compound & space group & case & experiment & theory & remark & volume [Å³ per atom] \\
\hline
hexagonal tungstic oxide (WO$_{3}$) & P6/mmm & - & WO3 (P21/c): volume = 13.22 Å³/atom (diffraction) & SCAN+rVV10 & - & 11 \\
C9H3F2NO2S & C2/c & - & - & rVV10 & - & 11 \\
tetragonal Hg$_{3}$BeTe$_{4}$ & P$\bar{4}$m2 & - & - & SevenNet-0 (machine-learned potential) & - & 33 \\
orpiment (diarsenic trisulfide) & P2$_{1}$/c & - & volume = 23.38 Å³/atom (diffraction) & r2SCAN+D3(BJ) & - & 24 \\
trigonal B$_{3}$P$_{2}$As & P3m1 & - & - & DFT (PBEsol) & - & 12 \\
tetragonal Fe$_{2}$Pr$_{2}$O$_{3}$Se$_{2}$ & I4/mmm & +1.5% isotropic strain within the (001) plane & - & DFT (r2SCAN) & - & 17 \\
monoclinic Pb$_{3}$Sc$_{6}$Cd$_{2}$Mg & C2/m & - & - & DFT (r2SCAN) & - & 23 \\
hexagonal Zn$_{12}$TaHfY$_{2}$ & P$\bar{6}$m2 & - & - & DFT (PBEsol) & - & 16 \\
KHF2 & P63/mmc & - & KHF2 (I4/mcm): volume = 13.68 Å³/atom (diffraction) & SevenNet-0 (machine-learned potential) & - & 18 \\
W2Mo2CrC5 & Amm2 & -3% biaxial strain in the (001) plane & - & DFT (r2SCAN) & - & 10 \\
hexagonal FeZr$_{2}$As$_{2}$ & P6$_{3}$/mmc & - & - & SevenNet-l3i5 (machine-learned potential) & doubtful: it relaxed to a cell whose proportions differ from the given one's by over 8% & 18 \\
rhombohedral KRbCl$_{2}$F$_{12}$ & R$\bar{3}$ & -1% isotropic strain within the (11$\bar{2}$0) plane & - & DFT (r2SCAN) & - & 14 \\
trigonal GaIn$_{7}$Te$_{3}$Se$_{5}$ & P3m1 & - & - & HSE06+D3 & - & 32 \\
trigonal Al$_{2}$TeO$_{6}$ & P$\bar{3}$1m & -3% isotropic strain within the (11$\bar{2}$0) plane & - & DFT (r2SCAN) & - & 9 \\
orthorhombic KCNTe & Pbcm & - & - & SevenNet-0 (machine-learned potential) & - & 26 \\
YCuAlGa & Cmc21 & - & - & PET-OMat-S (machine-learned potential) & - & 18 \\
Cu2InSn & Amm2 & - & - & PET-OMat-S (machine-learned potential) & - & 18 \\
monoclinic Ag$_{4}$C$_{4}$N$_{4}$Te$_{3}$S & Pm & +4.5% isotropic strain within the (001) plane & - & DFT (PBEsol) & - & 27 \\
orthorhombic germanium oxide (GeO$_{2}$) & Ama2 & - & GeO2 (P42/mnm): volume = 9.26 Å³/atom (diffraction) & DFT (PBEsol) & - & 16 \\
CaPbSn2O6 & P4/mmm & - & - & SevenNet-l3i5 (machine-learned potential) & - & 14 \\
orthorhombic titanium triselenide (TiSe$_{3}$) & Cmcm & +1.2% isotropic strain within the (010) plane & - & r2SCAN+D3(BJ) & - & 22 \\
orthorhombic ZnSr$_{2}$PSb & Cmc2$_{1}$ & at a pressure of 4 GPa & - & DFT (r2SCAN) & - & 26 \\
Co5Ni & Cmmm & +0.8% uniaxial strain along [100] & - & DFT (r2SCAN) & - & 11 \\
Pt8Zr & I4/mmm & - & - & EAM (force field) & - & 16 \\